Simulation summary

At the DFT-r2SCAN level, tetragonal B2SiTiW4(103) surface (I4/mcm) shows an E_surf of 3.5 J m⁻².
According to DFT-r2SCAN, FeSi3 (Cmcm) has an atomic volume of 13 Å3/atom.
At the DFT-r2SCAN level, cubic Ir4MgNa (F-43m) shows a ρ of 13.63 g/cm³, a decomposition energy (negative if stable) of 189 meV atom⁻¹, a cohesive energy (E_coh) of 5.22 eV per atom and a density of states at the Fermi level of 1.05 per eV per atom.
According to r2SCAN+rVV10, triclinic CrGa3Te6 (P-1) (remark: without spin-orbit coupling) has a calculated band gap of 0.2 eV.
At the r2SCAN+U level, MnFeF6 (P-1) shows a bulk modulus K of 30 GPa.
According to DFT-r2SCAN, cubic Co2Cu2Pd12S7 (P-43m) has a ΔHf of -0.3 eV per atom.
According to DFT-r2SCAN, monoclinic PtSb2Si (P21/c) has a calculated band gap of 0.0 eV.
At the DFT-r2SCAN level, tetragonal CoRuSiV(113) surface (P4/nmm) shows an E_surf of 2.6 J m⁻².
At the DFT-r2SCAN level, Mn4CoSiB2 (I4/mcm) shows a ρ of 6.61 g/cm³, a decomposition energy (negative if stable) of 34 meV atom⁻¹, a cohesive energy (E_coh) of 4.73 eV per atom and a density of states at the Fermi level of 0.41 per eV per atom.
According to DFT-PBEsol, cubic CuHfIn (F-43m) has a magnetic moment per atom of 0.0 μB/atom.
At the DFT-r2SCAN level, monoclinic Mg3N4Ta2 (P2/m) shows a calculated band gap of 0.0 eV.
At the DFT-r2SCAN level, orthorhombic AsNi3Ti2Zr (Pmm2) shows an atomic volume of 14 Å3/atom.
At the r2SCAN+rVV10 level, orthorhombic O2PbZr3 (Immm) shows a ρ of 8.54 g/cm³, a decomposition energy (negative if stable) of 231 meV atom⁻¹, a cohesive energy (E_coh) of 6.34 eV per atom and a density of states at the Fermi level of 0.52 per eV per atom.
At the r2SCAN+rVV10 level, tetragonal Bi2GaZr5 (I4/mcm) shows an atomic volume of 22 Å3/atom.
Experiment gives LiN3Si2 (Cmc21) an optical gap of 6.4 eV (the energy of exciton creation, at an unstated temperature, by diffuse reflectance). According to DFT-HSE06, hexagonal LiN3Si2 (P61) has a calculated band gap of 5.7 eV.
At the DFT-r2SCAN level, hexagonal B5Cr (P-6m2) shows a maximum magnetic moment on an individual atom of 1.51 μB, a μ0M of 0.00 T and a magnitude of the spin polarization at the Fermi level of 0.00 %.
According to r2SCAN+rVV10, monoclinic Bi3GdO6 (Cm) has a ρ of 8.66 g/cm³, a decomposition energy (negative if stable) of 16 meV atom⁻¹ and a cohesive energy (E_coh) of 4.86 eV per atom.
At the DFT-r2SCAN level, ε-Fe2N(21-31) surface shows an electron work function of 4.1 eV.
According to DFT-r2SCAN, triclinic NbO2TlY (P1) has a ΔHf of -2.3 eV per atom.
According to r2SCAN+rVV10, cubic MgSn3Te4 (Pm-3m) has a ρ of 6.08 g/cm³, a decomposition energy (negative if stable) of 35 meV atom⁻¹, a cohesive energy (E_coh) of 3.21 eV per atom and a density of states at the Fermi level of 0.01 per eV per atom.
According to DFT-r2SCAN, monoclinic Al2Co5W6 (C2/m) has a ρ of 14.15 g/cm³, a cohesive energy (E_coh) of 6.09 eV per atom and a density of states at the Fermi level of 0.723 per eV per atom.
At the DFT-r2SCAN level, cubic Al15Fe32SiV16 (Im-3m) shows a ΔHf of -0.3 eV per atom.
According to an optimally tuned hybrid with spin-orbit coupling, Sb2Si3S6 (P-1) has a calculated band gap of 1.9 eV.
At the r2SCAN+rVV10 level, Ti2MnNiGeSi (Pmn21) shows a magnetic moment per atom of 0.0 μB/atom.
According to DFT-r2SCAN, Ba2Mn3Sb2O2 (I4/mmm) has a magnetic moment per atom of 0.0 μB/atom.
At the r2SCAN+rVV10 level, rhombohedral Ga2SnTe(11-20) surface (R3m) shows an E_surf of 0.5 J m⁻².
At the DFT-r2SCAN level, orthorhombic Be2Cu2O5 (P2221) shows a ΔHf of -1.6 eV per atom.
At the r2SCAN+U level, monoclinic LaNiO2 (C2/m) shows a maximum magnetic moment on an individual atom of 0.92 μB, a μ0M of 0.00 T and an energy gain of the FM state over the most stable alternative spin configuration of -3 meV per magnetic atom.
At the r2SCAN+U+rVV10 level, monoclinic NiO5Sn2 (Pm) shows a magnetic moment per atom of 0.0 μB/atom.
At the DFT-r2SCAN level, monoclinic AsO4W (C2/m) shows a ΔHf of -1.8 eV per atom.
At the r2SCAN+rVV10 level, monoclinic Bi2Te5V (C2/m) shows a magnetic moment per atom of 0.0 μB/atom.
At the r2SCAN+rVV10 level, Mg3SnP2Se2 (Pmc21) shows an atomic volume of 25 Å3/atom.